1. Lu2SbO3Br3 (C2/m): DD-r2SCANH with spin-orbit coupling calculated bandgap 3.47 eV
2. titanium diantimonide (I4/mcm, #140): DFT-r2SCAN compression modulus 94 GPa; vs measured: bulk modulus = 91 GPa (CuAl2-type, resonant ultrasound spectroscopy)
3. chlorine trifluoride oxide (I-4, #82): r2SCAN+rVV10 formation energy -0.58 eV atom⁻¹
4. half-Heusler LiMgSb: DFT-HSE06 calculated bandgap 1.45 eV
5. TlScS2 (P63/mmc): DFT-HSE06 calculated minimum direct band gap 2.64 eV
6. Ni1 Sn3 Sr1 (I4mm, #107): DFT-r2SCAN volumetric mass density 6.80 g/cc, energy relative to the most stable decomposition products 0 meV/atom, atomization energy per atom 3.69 eV atom⁻¹, N(E_F) 0.34 per eV per atom
7. POI2Br (C2/m): rev-vdW-DF2 volumetric mass density 3.81 g/cc, energy relative to the most stable decomposition products 80 meV/atom
8. ScGaO3 (R-3): vdW-DF-cx net magnetization 0.00 μ_B/atom
9. B1 Co4 Y1 (P6/mmm, #191), treated as non-magnetic: DFT-r2SCAN formation energy -0.07 eV atom⁻¹
10. K4 Mo3 O27 Re6 (P3m1, #156): DFT-r2SCAN atomic volume 12.6 Å³ per atom
11. K4 O4 Te1 W1 (Cm, #8): r2SCAN+rVV10 formation energy -1.98 eV atom⁻¹
12. Ca3 H4 P2 Zn2 (I4/mmm, #139): DFT-PBE net magnetization 0.00 μ_B/atom